Computed values

When MgIn₂SnAs₄ in No. 121 (+1% biaxial strain in the (001) plane) is calculated with HSE06, the calculated direct gap E_g,dir is 0.741 eV, the strain-induced change in total energy is 1.289 meV per atom and the average in-plane normal stress (+ tensile, − compressive) is 0.728 GPa. We ran HSE06 on SrCuP in No. 216 and found that its calculated direct gap E_g,dir is 1.364 eV. We ran DD-r²SCANH on zinc germanate in No. 121 and found that its calculated direct gap E_g,dir is 5.500 eV. Measurements on Zn2GeO4 (R-3) find a band gap of 4.9 eV (300 K). When ordered Mg₀.₂Zn₀.₈O in No. 12 is calculated with DD-RSH-CAM, the calculated direct gap E_g,dir is 5.110 eV. Experiment gives Mg0.2Zn0.8O (alloy, Fm-3m) a smallest direct gap of 4.73 eV (film, abstract says band gap). We ran DD-PBE0 on rubidium azide in No. 166 (on the lattice of KN3) and found that its calculated direct gap E_g,dir is 7.906 eV. When GaSnO3 in P-31m is calculated with r2SCAN, the calculated direct gap E_g,dir is 1.992 eV. We ran r²SCAN+D3(BJ) on ZrTi2Se6 in R-3 (+3% biaxial strain in the (0001) plane) (remark: doubtful: the gap is so narrow that the bands may be crossed or inverted) and found that its calculated direct gap E_g,dir is 0.347 eV. We ran RS-DDH on fluorine in No. 166 and found that its calculated direct gap E_g,dir is 10.43 eV. When Cs2PdH4 in P42/mnm is calculated with r2SCAN, the calculated direct gap E_g,dir is 3.205 eV. When ordered AlAs₀.₇₅Sb₀.₂₅ in No. 25 (+1% biaxial strain in the (001) plane, other dimensions held) is calculated with DD-r²SCANH, the calculated direct gap E_g,dir is 1.661 eV. We ran r²SCAN+rVV10+SOC on Be₂Zn₃S₂Se₃ in No. 160 and found that its calculated direct gap E_g,dir is 2.380 eV. When B2AsSb in R3m is calculated with GLLB-SC, the calculated direct gap E_g,dir is 1.616 eV. When cadmium diarsenide in No. 98 is calculated with r²SCAN+D4, the calculated direct gap E_g,dir is 1.182 eV. When SrPbMgO₂ICl in No. 8 (on the lattice of SrPbCdO2ICl) is calculated with optB88-vdW, the calculated direct gap E_g,dir is 3.128 eV. When diamond (carbon) is calculated with CAM-B3LYP, the calculated direct gap E_g,dir is 10.20 eV. Experiment gives C (Fd-3m) a smallest direct gap of 7.3 eV (diamond). We ran HSEsol on ordered GaP₀.₂As₀.₈ in No. 119 and found that its calculated direct gap E_g,dir is 1.511 eV. Experiment gives GaP0.2As0.8 (alloy, F-43m) a band gap of 1.67 eV (polycrystal, 1e+17 carriers per cm³, 300 K, direct, electroreflectance). We ran PBE0-1/3 on MgAl₂SnO₆ in No. 146 (+1.5% biaxial strain in the (0001) plane, other dimensions held) and found that its calculated direct gap E_g,dir is 6.559 eV. We ran mBJ on YBiO₄ in No. 15 and found that its calculated direct gap E_g,dir is 2.132 eV. We ran N12-SX on TeSeO₆ in No. 148 and found that its calculated direct gap E_g,dir is 2.710 eV. When SrGeN₂ in No. 122 is calculated with revM06, the calculated direct gap E_g,dir is 5.858 eV. When lithium hexafluorostannate in No. 162 is calculated with DD-RSH-CAM, the calculated direct gap E_g,dir is 12.33 eV. We ran HSE06 on thortveitite (Sc2Si2O7) in C2/m and found that its calculated direct gap E_g,dir is 6.564 eV. When InGa4As5 in R3m is calculated with DD-PBE0+SOC, the calculated direct gap E_g,dir is 0.271 eV. As measured, Ga0.8In0.2As (alloy, F-43m) has a band gap of 1.13 eV (film, 300 K, direct, epitaxial single crystal on (100) GaAs, n = 1e17 to 1e18 cm-3, electroreflectance). When Rb₂PoI₆ in No. 87 is calculated with PBEsol, the calculated direct gap E_g,dir is 1.852 eV.